Calculated properties

When W4Nb [No. 139] is calculated with DFT (PBE), the lowest optical phonon at the zone centre (negative if imaginary) is 104.7 cm⁻¹.

We ran PBE+D3(BJ) on BaMg2Bi2 [No. 164] (+3% biaxial strain in the (0001) plane, other dimensions held) and found that its theoretical smallest direct gap is 0.381 eV.

We ran DFT (PBE) on tetragonal WSi2 [No. 139] and found that its energy of formation is -0.3 eV per atom. In experiments on it, the formation enthalpy is -22 kcal/mol (C11 tetragonal).

When Ba3Fe2TiO8 [No. 40] is calculated with DFT (r2SCAN), the largest spin moment on one atom is 3.950 μB.

We ran revTPSS on Hf2Rh [No. 140] and found that its density of states within about 0.2 eV of the Fermi level is 1.352 states/eV per atom.

When a two-dimensional (2D) nanosheet of NbSe2 (+2.4% biaxial strain in its plane) is calculated with DFT (LDA), the lowest optical phonon at the zone centre (negative if imaginary) is 125.5 cm⁻¹.

We ran PBE+U on EuPtSn [No. 62] and found that its lattice constant a is 7.640 Å, its lattice constant b is 4.734 Å and its lattice constant c is 8.094 Å.

When ilmenite-type ZnTiO3 [No. 148] (-2.4% biaxial strain in the (11-20) plane) is calculated with DFT (PBEsol), the theoretical smallest direct gap is 3.083 eV. As measured, unstrained ZnTiO3 (R-3) has a band gap of 3.1 eV.

When PbSn [R-3m] (started as CuPt type) is calculated with DFT (r2SCAN), the energy of formation is 0.1 eV per atom.

We ran GFN1-xTB (tight binding) on Bi2Te3 [R-3m] and found that its volume is 30 Å³ per atom. When it is measured, the volume is 33.87 Å³/atom (diffraction).

When BaSrZr2O6 [No. 123] (+1% biaxial strain in the (001) plane) is calculated with DFT (PBEsol), the energy relative to the unstrained cell is 3.023 meV/atom and the mean in-plane stress, positive in tension is 3.545 GPa.

When RhCoAs [No. 62] (+3.6% uniaxial strain along [010]) is calculated with DFT (PBEsol), the net moment is 0.1 μB per atom.

When HfSnSe4 [No. 10] is calculated with DFT (r2SCAN), the density of states at the Fermi level is 0.162 states/eV per atom.

When TiCrC [P3m1] (on the lattice of TiWC) is calculated with DFT (PBE), the Drude plasma energy (along c) is 2.641 eV, the resistivity times mean free path, ρλ (mean over directions) is 11.55 10⁻¹⁶ Ω m², the resistivity times mean free path, ρλ (in the basal plane) is 10.53 10⁻¹⁶ Ω m² and the resistivity times mean free path, ρλ (along c) is 14.32 10⁻¹⁶ Ω m².

We ran DFT (r2SCAN) on a two-dimensional (2D) nanosheet of Bi2Te2Se (+0.75% biaxial strain in its plane) and found that its mean electron mass is 0.11 electron masses.

When stishovite (SiO2) [No. 136] (+2.4% uniaxial strain along [110], other dimensions held) is calculated with DFT (LDA), the theoretical band gap is 5.3 eV. When unstrained SiO2 (P42/mnm) is measured, the optical gap is 8.75 eV (single crystal, 290 K, optical absorption threshold).